PBEsol predicts that WN (P63mc) (started as P63mc) has a formation enthalpy of -0.40 eV/atom. In experiments on WN (δ, WC-type, P-6m2), the formation enthalpy is -0.127 eV/atom (298 K).

BLYP predicts that Ni2La2I (P-6m2, no. 187) (remark: doubtful: it includes the strain energy of another functional's geometry) has a formation enthalpy of -0.75 eV/atom.

MACE-MPA-0 (machine-learned potential) gives AsGa3N2Sb2 (Cm, no. 8) a formation enthalpy of 0.03 eV/atom.

r2SCAN predicts that AlCuPtNi (F-43m, no. 216) (remark: doubtful: it includes the strain energy of another functional's geometry) has a formation enthalpy of -0.47 eV/atom.

PET-OMat-S+D3(BJ) (machine-learned potential) gives ordered GaP0.2As0.8 (Cm, no. 8) a formation enthalpy of -0.31 eV/atom.

SevenNet-l3i5 (machine-learned potential) predicts that Li2SbAsO6 (R-3, no. 148) (R-3 order with 100% unlike pairs) has a formation enthalpy of -1.62 eV/atom.

PBEsol gives Pt3PdSiGe3 (Pm) a formation enthalpy of -0.56 eV/atom.

PW91 predicts that Ti2PbSrS6 (P4/mmm, no. 123) (remark: doubtful: it includes the strain energy of another functional's geometry) has a formation enthalpy of -1.28 eV/atom.

PBEsol predicts that Sn2SSe (P4/mmm) has a formation enthalpy of -0.44 eV/atom.

r2SCAN predicts that NbLiSe3 (C2/m, no. 12) has a formation enthalpy of -0.96 eV/atom.

rev-vdW-DF2 gives Cr4OSe3Cl4 (Pmm2, no. 25) a formation enthalpy of -0.90 eV/atom.

PET-OMAD-S (machine-learned potential) gives Al3Ga4P7 (R3m, no. 160) (R3m order with 43% unlike pairs) a formation enthalpy of -0.47 eV/atom.

TPSS predicts that C5Si7 (P3m1, no. 156) (remark: doubtful: it includes the strain energy of another functional's geometry) has a formation enthalpy of 0.04 eV/atom.

MACE-MPA-0 (machine-learned potential) predicts that ordered Ta0.5Nb0.5N (P321, no. 150) has a formation enthalpy of -1.00 eV/atom.

PBE predicts that Ga2InN2Sb (Imm2, no. 44) (remark: doubtful: it includes the strain energy of another functional's geometry) has a formation enthalpy of 0.02 eV/atom.

PBEsol gives BiLiO2 (I4_1/amd, no. 141) a formation enthalpy of -1.45 eV/atom.

LAK predicts that SnWSe4 (Pmn2_1, no. 31) (remark: doubtful: it includes the strain energy of another functional's geometry) has a formation enthalpy of -0.21 eV/atom.

PBE predicts that CuFe5Se6 (P-3m1) (remark: doubtful: it includes the strain energy of another functional's geometry) has a formation enthalpy of 0.09 eV/atom.

PBE+D4 gives beta-trisilicon tetranitride (remark: doubtful: it includes the strain energy of another functional's geometry) a formation enthalpy of -1.24 eV/atom. In the lab, it shows a formation enthalpy of -828 kJ/mol (powder, 298.15 K, fluorine combustion calorimetry).

r2SCAN gives Ga2GeSiO7 (Cm) (remark: doubtful: it includes the strain energy of another functional's geometry) a formation enthalpy of -2.23 eV/atom.

PBE gives ordered Hf0.5Zr0.5N (P4/mmm, no. 123) a formation enthalpy of -1.74 eV/atom.

PBE predicts that Ni3PtCo3Fe (P4mm, no. 99) has a formation enthalpy of -0.05 eV/atom.

r2SCAN predicts that alpha-bismuth iron oxide (remark: doubtful: it includes the strain energy of another functional's geometry) has a formation enthalpy of -1.48 eV/atom.

MS2 gives MoSnS2Se2 (P2/m, no. 10) (remark: doubtful: it includes the strain energy of another functional's geometry) a formation enthalpy of -0.35 eV/atom.